Calculated properties

formula & space group & case & theory & remark & result & experimental value \\
\hline
WB$_4$ (tungsten tetraboride) & P6$_3$/mmc, hexagonal & - & DFT (PBE) & - & isotropic shear modulus 212 GPa; isotropic Young's modulus 512 GPa; ν$_{iso}$ 0.211; stiffness matrix element C11 554 GPa; stiffness matrix element C12 121 GPa; stiffness matrix element C13 103 GPa & - \\
Ca$_4$GdO(BO$_3$)$_3$ (gadolinium calcium oxyborate) & Cm, monoclinic & - & r2SCAN meta-GGA & - & site-resolved spin magnetic moment of Gd 6.84 μB & - \\
CsCl-type HfCo & - & - & r2SCAN+D3 & - & cell parameter a 3.154 angstrom & a = 3.165 Å (primitive cubic, powder, mechanically alloyed) \\
rock-salt TmAs & Fm-3m & - & r2SCAN+D4 & 4f levels left out & calculated bandgap 0.0 eV & - \\
rock-salt NaF & Fm-3m & - & DFT (PBE) & - & isotropic shear modulus 29.5 GPa; isotropic Young's modulus 72.7 GPa; ν$_{iso}$ 0.230; stiffness matrix element C11 90.3 GPa; stiffness matrix element C12 22.1 GPa; stiffness matrix element C13 22.1 GPa & shear modulus = 31.3 GPa (298 K, Hill average of single-crystal elastic constants, ultrasonic), Young's modulus = 76 GPa, Poisson's ratio = 0.233 (298 K, adiabatic, Hill average of single-crystal elastic constants, ultrasonic), C11 = 97 GPa (NaCl type, single crystal, 300 K), C12 = 24.3 GPa (300 K) \\
Ru (ruthenium metal) & - & - & r2SCANh & - & atomic volume 13 A^3/atom & volume = 13.55 Å³/atom (diffraction) \\
Tl$_2$BiP$_2$S$_7$ & C2/c, monoclinic & - & DFT (PBE) & - & cell parameter a 23.722 angstrom; unit-cell edge length b 6.813 angstrom; c-axis lattice parameter 19.382 angstrom; angle between the a and c axes 119.78 ° & - \\
cubic Laves phase cerium dialuminide & - & - & revPBE+D3 & - & formation energy -0.4 eV/atom & formation enthalpy = -39 kcal/mol (298 K) \\
YCo3B2 & P6/mmm & - & BLYP & - & formation energy -0.4 eV/atom & - \\
CdSb (cadmium antimonide) & Pbca, orthorhombic & - & PBE0 & - & cell parameter a 6.512 angstrom; unit-cell edge length b 8.325 angstrom; c-axis lattice parameter 8.647 angstrom & a = 6.471 Å (286 K, on the paper's own axes) \\
lithiophilite (LMP) & - & - & PBE0 & - & site-resolved spin magnetic moment of Mn 4.25 μB & ordered moment = 5.2 μB (olivine, for Mn, neutron diffraction) \\
corundum-type vanadium(III) oxide & - & - & r2SCAN0 & - & calculated smallest valence-to-conduction band separation at the same k-point 3.49 eV & V2O3 (monoclinic, antiferromagnetic insulator, C2/c): band gap = 0.75 eV (single crystal, optical conductivity) \\
K2S & Fm-3m & on the r2SCAN+rVV10 structure & LC-ωPBE & - & calculated bandgap 8.3 eV & - \\
LBO (lithium triborate) & - & - & SCAN & - & formation energy -2.6 eV/atom & formation enthalpy = -1113.7 kcal/mol for Li2B6O10 (polycrystal, 298 K, solution calorimetry) \\
cubic Laves phase LuAl2 & Fd-3m & - & r2SCAN+rVV10 & - & formation energy -0.5 eV/atom & - \\
rutile titania & - & - & revPBE & - & isotropic shear modulus 107 GPa; isotropic Young's modulus 271 GPa; ν$_{iso}$ 0.268; stiffness matrix element C11 243 GPa; stiffness matrix element C12 150 GPa; stiffness matrix element C13 140 GPa & shear modulus = 112.4 GPa (rutile, ultrasonic), Young's modulus = 283 GPa (rutile, ceramic), Poisson's ratio = 0.29 (rutile, isotropic polycrystalline average), C11 = 273 GPa (rutile, single crystal, 293 K), C12 = 177.96 GPa (rutile, single crystal, 298 K), C13 = 146.6 GPa (rutile, single crystal) \\